crystal & symmetry & case & theory & remark & calculated band gap [eV] & experiment \\
\hline
monoclinic K$_{2}$LaBiTe$_{4}$ & #10 & - & HISS & - & 2.27 & - \\
orthorhombic Pb$_{3}$S$_{2}$Se & #63 & - & r2SCAN0 & - & 2.25 & - \\
rhombohedral LuSc$_{2}$N & #166 & - & HSE & - & 0.00 & - \\
ZnCd5S4Te2 & P1 & - & r²SCAN & - & 0.99 & - \\
orthorhombic indium orthotantalate & #65 & - & HISS & - & 4.98 & - \\
monoclinic SrPbHf$_{2}$S$_{2}$O$_{4}$ & #8 & - & LDA & - & 1.97 & - \\
monoclinic In$_{3}$AlSb$_{3}$As & #8 & - & LDA & doubtful: the gap is so narrow that the bands may be crossed or inverted & 0.07 & - \\
tetragonal TaW$_{2}$N$_{3}$ & #123 & - & WC & - & 0.00 & - \\
tetragonal KAgC$_{2}$ & #123 & -1.5% biaxial strain in the (110) plane & r²SCAN & - & 2.46 & - \\
orthorhombic La$_{2}$Ni$_{2}$AsP & #38 & - & HSE & - & 0.00 & - \\
Ca2Al2O5 & Ima2 & - & HSE & - & 5.30 & - \\
trigonal MgAgCl$_{3}$ & #162 & - & evGW0@r2SCAN & - & 5.76 & - \\
orthorhombic Tl$_{2}$O$_{2}$ClI & #25 & +3.6% biaxial strain in the (001) plane, other dimensions held & HSE06+D3(BJ) & - & 0.68 & - \\
WP2 & Cmc21 & +2% biaxial strain in the (100) plane, other dimensions held & GGA-PBEsol & - & 0.00 & unstrained WP2 (Cmc21): band gap 0 eV (a metal, no gap) \\
tetragonal Os$_{4}$Al$_{3}$Si & #123 & - & r²SCAN & - & 0.00 & - \\
tetragonal MnCd$_{3}$Se$_{4}$ & #111 & on the lattice of MnHg3Se4 & HSE & - & 1.81 & - \\
monoclinic Ca$_{2}$LaTaO$_{6}$ & #12 & - & HSE12 & - & 5.40 & - \\
monoclinic YK$_{2}$BiSeS$_{3}$ & #6 & - & M11 & - & 7.10 & - \\
monoclinic V$_{8}$Ni$_{3}$Pd & #12 & - & r²SCAN & - & 0.00 & - \\
orthorhombic dititanium trisulfide & #71 & - & AM05+U & - & 0.00 & - \\
orthorhombic lead dichloride & - & at 4 GPa & r²SCAN & - & 4.19 & PbCl2 (orthorhombic, Pnma) at ambient pressure: band gap 4.88 eV (298 K) \\
tetragonal Y$_{2}$AgCu & #123 & - & r²SCAN & - & 0.00 & - \\
orthorhombic LiTlCl$_{2}$ & #63 & - & GGA-PBEsol & - & 3.17 & - \\
cubic MnPd$_{2}$Pb & #225 & -1.2% biaxial strain in the (001) plane & LAK & - & 0.00 & - \\